Calculated properties

PBEsol run on ε-Au3In, +2.4% uniaxial strain parallel to [100] finished: computed energy gap = 0.0 eV
SCAN run on TaGe2Sb (R3m, No. 160) (remark: doubtful: it includes the strain energy of another functional's geometry) finished: heat of formation = 0.2 eV per atom
PBE0 run on tin sulfide SnS2 (I-42d, No. 122) finished: computed Eg^dir = 3.349 eV; vs measured: SnS2 (P-3m1): smallest direct gap 2.88 eV (optical measurement)
PBEsol run on lithium niobium bismuth oxide Li2NbBiO6 (R3, No. 146), -2.4% uniaxial strain parallel to [1-100] finished: volume = 12 A^3/atom
PBE+D3(BJ) run on vanadium niobium selenide VNbSe4 (P-6m2, No. 187), ε_biax = +0.8% in the (0001) plane finished: net magnetic moment μ = 0.2 μB/atom
SevenNet-l3i5 (machine-learned potential) run on tin zirconium telluride SnZrTe3 (R3m, No. 160) finished: volume = 38 A^3/atom
PBEsol run on intermetallic SrHg2 (P6/mmm, No. 191) finished: K0 = 37 GPa
PBEsol run on YScAlN3 (Imm2), +2.4% uniaxial strain along [001] finished: lattice parameter along the a axis = 3.135 Å, b = 4.593 Å, cell length c = 9.668 Å, density = 4.839 g/cm^3, average nearest-neighbor distance ⟨dNN⟩ = 2.166 Å, shortest Y–X distance (X in the first shell) = 2.298 Å
PBEsol run on LaFe4Sb12 (Im-3), +2.25% biaxial strain in the (111) plane, other dimensions held finished: computed energy gap = 0.0 eV; vs measured: unstrained LaFe4Sb12 (Im-3): band gap 0 eV (a metal, no gap)
GFN1-xTB (tight binding) run on BN, nanosheet, under an in-plane biaxial strain of +1.6% finished: strain energy = 15.19 meV/atom, mean normal membrane stress (tension positive) = 5.389 N/m
PBEsol run on Pb2NI (R-3m, No. 166) finished: density = 9.256 g/cm^3, average nearest-neighbor distance ⟨dNN⟩ = 2.787 Å, lattice parameter along the a axis = 3.854 Å, cell length c = 23.24 Å, Pb-site bond length averaged over the 3 nearest neighbours = 2.588 Å
PBE+SOC run on rhodium phosphide Rh2P (Fm-3m, No. 225) finished: electronic density of states near the Fermi level (within about 0.2 eV) = 0.330 states/eV per atom, Fermi velocity averaged over the Fermi surface = 8.232 10⁵ m/s
PBE run on iron zinc aluminum carbide Fe20Zn2AlC6 (Fm-3m, No. 225) finished: lattice parameter along the a axis = 10.51 Å
PBEsol run on chromium silicide Cr2Si (P-3m1, No. 164) (remark: doubtful: it includes the strain energy of another functional's geometry) finished: heat of formation = -0.2 eV per atom
PET-MAD-S 1.6 (machine-learned potential) run on scandium yttrium nitride Sc4YN5 (C2/m, No. 12) (remark: without LO-TO splitting) finished: top zone-centre optical mode = 618 1/cm
LDA run on CrPSe4, nanosheet, under an in-plane biaxial strain of +1.5% finished: largest local magnetic moment (spin contribution) = 3.162 μ_B
PBEsol run on B1 ScSb finished: single-crystal elastic constant C44 = 24.26 GPa, polycrystalline Poisson's ratio ν (Hill average) = 0.279, longitudinal wave velocity of the polycrystalline aggregate = 4.731 km/s, isotropic aggregate VS = 2.619 km/s, Debye temperature from elastic constants = 298.8 K
SevenNet-l3i5 (machine-learned potential) run on tantalum oxide Ta2O5 (I4/mmm, No. 139), 5 GPa finished: volume = 19 A^3/atom; vs measured: Ta2O5 (Pmmm) at ambient pressure: volume 12.73 Å³/atom (diffraction)
revPBE run on copper oxide Cu2O (Pn-3m, No. 224), applied [001]–[110] shear of +4.5% finished: strain energy = 0.306 meV/atom, stress in shear = 0.077 GPa
PBEsol run on yttrium gold antimonide Y3Au3Sb4 (I-43d, No. 220), ε_biax = -1.2% in the (001) plane finished: effective mass of electrons = 0.25 m₀
PBEsol run on tantalum tungsten nitride TaWN2 (Pmm2, No. 25), Pmm2 atomic arrangement with 17% mixed pairs finished: electronic density of states near the Fermi level (within about 0.4 eV) = 0.333 states/eV per atom, E_rel (reference: Pmm2 ordering, 33% unlike pairs) = 3.009 meV/atom
PBE0 run on cadmium tin zinc oxide CdSn2ZnO4 (Pmm2, No. 25) finished: computed Eg^dir = 2.629 eV
rigid-ion Morse (force field) run on ZrSiO4 (Cmmm, No. 65) (remark: doubtful: it relaxed to a cell whose proportions differ from the given one's by over 8%) finished: Voigt–Reuss–Hill shear modulus = 117.4 GPa, Young's modulus (Voigt–Reuss–Hill average) = 309.8 GPa, polycrystalline Poisson's ratio ν (Hill average) = 0.320, longitudinal wave velocity of the polycrystalline aggregate = 9.579 km/s, isotropic aggregate VS = 4.933 km/s, Debye temperature from elastic constants = 750.6 K; vs measured: ZrSiO4 (I41/amd): Debye temperature 718 K (single crystal, from elastic constants, mean sound speed from measured single-crystal elastic constants); ZrSiO4 (phase not stated): Poisson's ratio 0.25 (298 K); ZrSiO4 (zircon, I41/amd): shear modulus 98.5 GPa (293 K, resonant ultrasound spectroscopy), Young's modulus 165 GPa (ceramic, 298 K); ZrSiO4 (zircon, metamict): longitudinal speed of sound 8.308 km/s (single crystal, 298 K, metamict (radiation-damaged), Hill average from single-crystal elastic constants, ultrasonic pulse), transverse speed of sound 4.479 km/s (single crystal, 298 K, metamict (radiation-damaged), Hill average from single-crystal elastic constants, ultrasonic pulse)
PBEsol run on titanium tantalum aluminum carbide TiTaAlC (P-3m1, No. 164) finished: electronic density of states near the Fermi level (within about 0.2 eV) = 0.271 states/eV per atom